ordered Rb0.5K1.5Se (P-4m2) by DFT-PBEsol → bulk modulus 17 GPa
NaNO2 (Imm2) by MACE-MPA-0 (machine-learned potential) → average volume per atom 14 Å3/atom [lab value: volume = 13.92 Å³/atom (diffraction)]
LaZr2Ir2 (I4/mmm) by DFT-r2SCAN (remark: without LO-TO splitting) → maximum zone-center phonon frequency (no LO-TO splitting) 225 cm-1
ordered W0.5Mo0.5Si2C3 (P3m1) by r²SCAN+SOC → near-Fermi-level density of states (DOS, window half-width ≈ 0.4 eV) 0.288 states/eV per atom
La2O2Te (P-3m1) by DFT (LDA) → hole effective mass m_h* harmonically averaged over directions 0.538 m0
Cu3Au-type NbIr3, +2.25% (001) biaxial strain by DFT-PBEsol (remark: without LO-TO splitting) → maximum zone-center phonon frequency (no LO-TO splitting) 164 cm-1
YCuMo2O8 (P-1) by DFT-r2SCAN → hole effective mass m_h* harmonically averaged over directions 2.297 m0, shear modulus (VRH average) 45.55 GPa, E_VRH 116.9 GPa, Poisson's ratio ν_H in the Hill approximation 0.283, aggregate compressional wave velocity V_P 5.405 km s⁻¹
NbVMo2 (Fm-3m) by DFT-HSE06 → ΔH_f -0.1 eV per atom
Ga2Al2BAs5 (R3m), +1% (10-10) biaxial strain by rev-vdW-DF2 (remark: doubtful: the gap is so narrow that the bands may be crossed or inverted) → calculated minimum direct energy gap 0.119 eV
Ti4WIr3 (I4/mmm) by PET-OMat-S (machine-learned potential) → bulk modulus 213 GPa
BaAu2B2 (I4/mmm), lattice fixed to that of BaRh2B2 by DFT-r2SCAN → near-Fermi-level density of states (DOS, window half-width ≈ 0.2 eV) 0.341 states/eV per atom, ħω_p (directional average) 5.861 eV, intraband plasma frequency ω_p (E ∥ ab) 6.650 eV, free-carrier plasma energy in the c direction 3.820 eV, bulk resistivity × MFP, directional mean 12.24 10⁻¹⁶ Ω m², bulk resistivity × MFP, basal plane 9.583 10⁻¹⁶ Ω m²
Au4Cd2Sn3BiSb2 (I-42m) by MACE-MPA-0 (machine-learned potential) (remark: without LO-TO splitting) → maximum zone-center phonon frequency (no LO-TO splitting) 130 cm-1
La4Pt (P2/m) by DFT-HSE06 → near-Fermi-level density of states (DOS, window half-width ≈ 0.2 eV) 1.001 states/eV per atom
KAuBr2 (P63/mmc), on the lattice of KAuCl2 by DFT-r2SCAN (remark: without LO-TO splitting) → maximum zone-center phonon frequency (no LO-TO splitting) 276 cm-1
RuIr3 (Pm-3m) by DFT-HSE06 (remark: doubtful: it includes the strain energy of another functional's geometry) → ΔH_f 0.0 eV per atom
La2GaTe (Cmcm) by PET-MAD-S 1.6 (machine-learned potential) → ΔH_f -1.3 eV per atom
Ti2AlN (P63/mmc), +1% biaxial strain in the (0001) plane by PBEsol+DMFT → calculated band-gap energy 0.0 eV [lab value: unstrained Ti2AlN (MAX phase, P63/mmc): band gap = 0 eV (a metal, no gap)]
ordered Cd0.25Mg0.75S0.75Se0.25 (Pmm2) by PBEsol+D3(BJ)-ATM → static ε_r 7
GaAl2N3 (P-3m1), uniaxial strain ∥ [11-20]: +2% by MACE-MPA-0 (machine-learned potential) → E(ε) − E(0) 4.096 meV atom⁻¹, longitudinal stress in uniaxial tension (+) or compression (−) 7.279 GPa
RhAsSe (P213), -1.5% (111) biaxial strain by DFT-r2SCAN → static ε_r 22
CuSn2Sb (R-3m) by DFT-r2SCAN (remark: doubtful) → intraband plasma frequency ω_p (E ∥ ab) 7.504 eV
InGaO3 (Cmc21), uniaxial strain ∥ [100]: +1.5% by HSE06+D3(BJ) → calculated minimum direct energy gap 3.419 eV, E(ε) − E(0) 1.738 meV atom⁻¹, longitudinal stress in uniaxial tension (+) or compression (−) 2.997 GPa [lab value: unstrained InGaO3 (β-Ga2O3 type, C2/m): band gap = 3.3 eV (approximate)]
MoAl7 (P2/m) by DFT (LDA) → calculated band-gap energy 0.0 eV
chalcopyrite AgGaS2, +2.4% uniaxial deformation along [110], cell otherwise fixed by DFT-r2SCAN (remark: without LO-TO splitting) → maximum zone-center phonon frequency (no LO-TO splitting) 349 cm-1 [lab value: unstrained AgGaS2 (I-42d): highest zone-centre phonon = 368 cm⁻¹ (a transverse E mode)]
Cd4Zn3S6Se (R3m), +1% biaxial strain in (0001), no Poisson relaxation by Stillinger-Weber (force field) (remark: without LO-TO splitting) → maximum zone-center phonon frequency (no LO-TO splitting) 437 cm-1
Heusler TiCu2Al, -1% (110) biaxial strain by HISS → calculated band-gap energy 0.0 eV
ordered Cd0.4Hg0.2Zn0.4Se (R3m) by DFT-PBEsol → average volume per atom 26 Å3/atom
ScYTa2O8 (P2) by DFT-PBEsol (remark: without LO-TO splitting) → maximum zone-center phonon frequency (no LO-TO splitting) 809 cm-1
BeInAlSe4 (I-4) by DFT-PBEsol → average volume per atom 24 Å3/atom
ZrNb2AlC2 (P63/mmc) by DFT (LDA) → near-Fermi-level density of states (DOS, window half-width ≈ 0.4 eV) 0.314 states/eV per atom
AuCuZn (P3m1) by DFT-PBEsol → min. optical phonon freq. at Γ (imag. as negative) 35.61 cm-1
RuNi2Cu (P-6m2), +1% biaxial strain in (11-20), no Poisson relaxation by DFT-HSE06 → near-Fermi-level density of states (DOS, window half-width ≈ 0.2 eV) 0.636 states/eV per atom, average Fermi velocity 5.199 10⁵ m/s, E(ε) − E(0) 3.319 meV atom⁻¹, mean biaxial stress (tension positive) 4.415 GPa